YAgTe₂ in P-3m1, trigonal by HSE06 => calculated least direct gap 1.81 eV
K2ZnBi2 in Ibam by HSE06 => calculated least direct gap 0.52 eV
CmBO₃ in R-3c, rhombohedral by HSE06 => calculated least direct gap 5.98 eV
CsCu₂Cl₃ in Cmcm, orthorhombic by HSE06 => calculated least direct gap 3.44 eV; vs observed: CsCu2Cl3 (Cmcm): optical gap = 4.33 eV (film, 90 K, optical absorption)
yttrium metaborate (YB₃O₆) in P1, triclinic by r2SCAN => calculated least direct gap 5.99 eV
lead tungsten oxide (PbWO₄) in I4₁/amd, tetragonal by HSE06 => calculated least direct gap 4.78 eV; vs observed: PbWO4 (I41/a): optical gap = 4.3 eV (exciton peak from polarized reflectivity)
K₂CuAuCl₆ in C2/m, monoclinic by HSEsol => calculated least direct gap 1.48 eV, calculated band gap with spin-orbit coupling 1.49 eV, density 3.45 g/cm³, energy above competing phases 31 meV/atom
calcium hafnium oxide (CaHfO₃) in R-3, rhombohedral by HSE06 => calculated least direct gap 6.75 eV, density 6.54 g/cm³, energy above competing phases 18 meV/atom
Cs₂PdICl₅ in I4mm, tetragonal by HSE06 => calculated least direct gap 2.09 eV
calcium fluorotitanate (CaTiF₆) in Fm-3m, cubic by HSE06 => calculated least direct gap 7.06 eV
RhF7 in Imm2 by HSE06 => calculated least direct gap 1.65 eV
LuAlF₆ in R-3, rhombohedral by r²SCAN0 => calculated least direct gap 10.97 eV, density 4.56 g/cm³, energy above competing phases 28 meV/atom